| Compound | Symmetry | Case | experiment | Theory | Remark | Result |
|---|---|---|---|---|---|---|
| WNb3C2N2 | P3m1, #156 | - | - | RPA@r²SCAN | - | formation energy -0.70 eV per atom |
| WNi2Si3 | Pmc21 | +1.5% biaxial strain in the (100) plane | - | DFT (r2SCAN) | - | lattice constant a 3.385 Å; lattice constant b 8.772 Å; lattice constant c 5.260 Å; density 8.196 g/cm³; mean distance to the nearest neighbour 2.313 Å; shortest distance from W to its first shell of neighbours 2.498 Å |
| BiSe2 | P-1, #2 | - | - | HSE06+D3(BJ) | - | calculated band gap 0.96 eV |
| wurtzite InAs | - | - | InAs (wurtzite, P63mc): band gap = 0.44 eV (nanostructure, 300 K, polarized photocurrent spectroscopy) | hybrid DFT (HSE06) | - | calculated band gap 0.47 eV |
| CaB2O3F2 | P31m | - | - | SevenNet-0 (machine-learned potential) | - | volume 9.8 Å³ per atom |
| CrTi3N2 | Imma, #74 | - | - | DFT-PBEsol | - | formation energy -1.24 eV per atom |
| CSe2 | P4_2/mnm, #136 | - | - | HSE06+D3 | - | electron effective mass 1.22 electron masses |
| Ag5Ca4Sr | P4/mmm, #123 | -1% isotropic strain within the (001) plane | - | r²SCAN+SOC | - | density of states within about 0.2 eV of the Fermi level 0.686 states/eV per atom |
| AsOF | P21 | - | - | rVV10 | - | calculated band gap 3.50 eV |
| Ga2In2P3As | Pm, #6 | +0.75% isotropic strain within the (001) plane | - | DFT (r2SCAN) | - | hole mass (harmonic mean over directions) 0.168 m_e; energy relative to the unstrained cell 1.097 meV/atom; mean in-plane stress, positive in tension 1.082 GPa |
| ZnNb4C2As | P-6m2, #187 | +0.75% isotropic strain within the (0001) plane | - | DFT (r2SCAN) | - | volume 14.6 Å³ per atom |
| ZrAg3 | Pm-3m | - | - | DFT (r2SCAN) | - | bulk modulus 106 GPa |
| Ag2HgSiSe2Te2 | Pm | -1.2% uniaxial strain along [001] | - | DFT-PBEsol | doubtful: the gap is so narrow that the bands may be crossed or inverted | calculated smallest direct gap 0.061 eV |
| CaLa2HfO6 | P-6m2 | - | - | DFT-PBEsol | - | median energy of the optical transitions 7.726 eV |
| Pt2Mg | Fd-3m, #227 | - | - | EAM (force field) | without LO-TO splitting | highest zone-center phonon 294 cm⁻¹ |
| PbHg3S4 | P-43m | - | - | TASK | - | electron effective mass 0.44 electron masses |